DFT results

| Compound | Space group | System | expt. | Functional | Atomic volume [A^3/atom] |
|---|---|---|---|---|---|
| ZnNiSr$_2$N | P4/mmm | - | - | GGA-PBEsol | 20.4 |
| beta-W-type InNb$_3$ | - | under 3 GPa | InNb3 (Pm-3n) at ambient pressure: volume 18.64 Å³/atom (diffraction) | HISS | 18.1 |
| CuRb$_3$I$_2$ | Immm | (001)-plane biaxial strain: +1.5% | - | HSE | 51.5 |
| AgPdN$_2$ | P6$_3$/mmc | - | - | MACE-MPA-0 (machine-learned potential) | 13.2 |